First-principles data

| Crystal | Symmetry | System | Theory | Remark | Result | measured |
|---|---|---|---|---|---|---|
| tetragonal PbTiO3 | P4mm | - | MACE-MPA-0+D3(BJ) (machine-learned potential) | - | V/N 13.4 Å³/atom | volume 12.66 Å³/atom (90 K, diffraction) |
| Ge1 Pd4 Si3 | Pm | - | DFT (PBE) | - | ⟨d⟩ from the Pd site to its 10 NNs 2.710 angstrom | - |
| F1 Rb1 | P63/mmc | - | DFT (LDA) | without LO-TO splitting | highest-frequency Γ mode without LO–TO splitting 220 cm⁻¹ | F1 Rb1 (Fm-3m): highest zone-centre phonon 156 cm⁻¹ (far-infrared reflection) |
| Co3 Cr1 Nb2 | P63/mmc | - | DFT (PBEsol) | - | D(E) averaged from about 0.4 eV below to about 0.4 eV above EF 1.237 states/eV per atom | - |
| Hf2ZrTiO8 | P-4m2 | - | hybrid DFT (HSE06) | - | theoretical direct band gap 3.732 eV | - |
| Se1 Te3 Zn4 | Pm | - | DFT (r2SCAN) | without LO-TO splitting | highest-frequency Γ mode without LO–TO splitting 202 cm⁻¹ | - |
| Cu2 Ni1 S8 Ti3 | R-3m | ε_biax = -1.6% in the (0001) plane | DFT (PBE) | - | D(E) averaged from about 0.4 eV below to about 0.4 eV above EF 0.427 states/eV per atom; near-EF spin polarization 10.23 %; largest on-site spin moment 0.706 μ_B; energy difference ΔE with respect to the unstrained lattice 4.528 meV per atom; average in-plane stress (σxx + σyy)/2 (tensile > 0) -2.413 GPa | - |
| MnFe2 | P-3m1 | - | MEAM (force field) | - | Voigt–Reuss–Hill shear modulus 77.24 GPa; Young's modulus (Voigt–Reuss–Hill average) 197.2 GPa; elastic stiffness c11 259.5 GPa; elastic stiffness c12 79.30 GPa; elastic stiffness c13 83.77 GPa; elastic stiffness c33 318.8 GPa | - |
| TiHf2NbSi4 | Pmmm | - | DFT (PBEsol) | - | ΔHf -0.51 eV/atom | - |
| Ca1 Co1 O6 Si2 | C2/c | spin-unpolarized | DFT (r2SCAN) | doubtful | relative energy (reference: run with ferromagnetic initial moments) 1305 meV per Co atom | - |
| Ba1 Hf2 O6 Sr1 | Fm-3m | - | DFT (r2SCAN) | doubtful: it includes the strain energy of another functional's geometry | ΔHf -3.72 eV/atom | - |
| Mo1 S4 W1 | C2/m | - | PBE+D3(BJ) | - | theoretical band-gap energy 0.82 eV | Mo1 S4 W1 (alloy, P63/mmc): band gap 1.4 eV (photoluminescence at ambient conditions) |
| Co1 Ge1 Ni5 Si2 | Amm2 | - | PET-OMat-S (machine-learned potential) | - | ΔHf -0.41 eV/atom | - |
| Ag2 F7 Fe1 Ni1 | Imma | - | DFT (r2SCAN) | - | largest on-site spin moment 4.260 μ_B | - |
| Hf1 O8 Zr3 | Pmmm | - | DFT (r2SCAN) | - | ΔHf -3.78 eV/atom | - |
| Mg1 O2 Pb1 | P4mm | - | SCAN | - | electron band mass 0.39 m₀ | - |
| N3 Sc2 Y1 | Immm | +1% [100] uniaxial strain | DFT (r2SCAN) | without LO-TO splitting | highest-frequency Γ mode without LO–TO splitting 548 cm⁻¹ | - |
| B6 Ce1 | Pm-3m | - | DFT (PBE) | - | lowest zone-center optical phonon frequency (negative if imaginary) 173.0 cm⁻¹ | - |
| S1 Se1 W1 | - | freestanding sheet | DFT (r2SCAN) | - | a 3.248 angstrom; unit-cell edge length b 5.614 angstrom; mean nearest-neighbour distance 2.448 angstrom; thickness excluding van der Waals radii 3.429 angstrom; minimum first-shell coordination distance d_min of S 2.403 angstrom; maximum distance from S to its first-shell neighbors 2.409 angstrom | - |
| PtCu4Al2 | R3m | -0.8% uniaxial strain along [0001] | PET-OMAD-S (machine-learned potential) | - | V/N 13.1 Å³/atom | - |
| Cr1 O6 Se1 | Pmma | - | DFT (r2SCAN) | doubtful: it includes the strain energy of another functional's geometry | ΔHf -0.64 eV/atom | - |
| Sn3Si2C | I-4m2 | - | DFT (LDA) | - | Debye temperature from elastic constants 332.8 K | - |
| zinc blende BN | - | ε_biax = -2% in the (001) plane | GW (G0W0@LDA) | - | theoretical direct band gap 10.98 eV | BN (hexagonal layered, P63/mmc): smallest direct gap 6.36 eV (film, 300 K, photocurrent excitation spectroscopy) |
| N5 V4 Zr1 | Immm | uniaxial ε_[100] = +2.4%, ε⊥ = 0 | DFT (r2SCAN) | - | mean nearest-neighbour distance 2.057 angstrom; minimum first-shell coordination distance d_min of N 2.029 angstrom; maximum distance from N to its first-shell neighbors 2.297 angstrom | - |